Simulation summary

HSE06+D3 gives filled skutterudite CeRu4Sb12 a spin moment at the Ce site of 1.03 μ_B. r2SCAN meta-GGA gives CeSn3 (Pm-3m, #221) a spin moment at the Ce site of 0.98 μ_B. revTPSS predicts that CeRhAs (Pnma, #62) has a spin moment at the Ce site of 0.00 μ_B. PBE0 gives Ce3Ga3Ge2O10S3 (P-62c, #190) a spin moment at the Ce site of 0.94 μ_B. HSE06 hybrid DFT gives CeB4 (P4/mbm, #127) a spin moment at the Ce site of 0.90 μ_B. BLYP gives CeTe3 (Cmcm, #63) (remark: it relaxed far from the starting structure) a spin moment at the Ce site of 0.78 μ_B. revPBE+D3 predicts that NaCeP2Se6 (P21/c) has a spin moment at the Ce site of 0.98 μ_B. r2SCAN+D4 gives B1 CeN a spin moment at the Ce site of 0.58 μ_B. RPBE gives CeNi2Al3 (P6/mmm, #191) a spin moment at the Ce site of 0.00 μ_B. PBE+D3 gives CeRhIn5 (P4/mmm, #123) a spin moment at the Ce site of 0.70 μ_B. Measurements on CeRhIn5 (P4/mmm) find an ordered moment of 0.75 μB (for Ce). BLYP predicts that CeCu2Si2 (I4/mmm, #139) has a spin moment at the Ce site of 0.62 μ_B. Experiment gives it an ordered moment of 0.1 μB (ThCr2Si2 type, for Ce, A-type, slight Si excess, spin-density wave, approximate). r2SCAN meta-GGA predicts that CeSi (Pnma, #62) has a spin moment at the Ce site of 1.09 μ_B.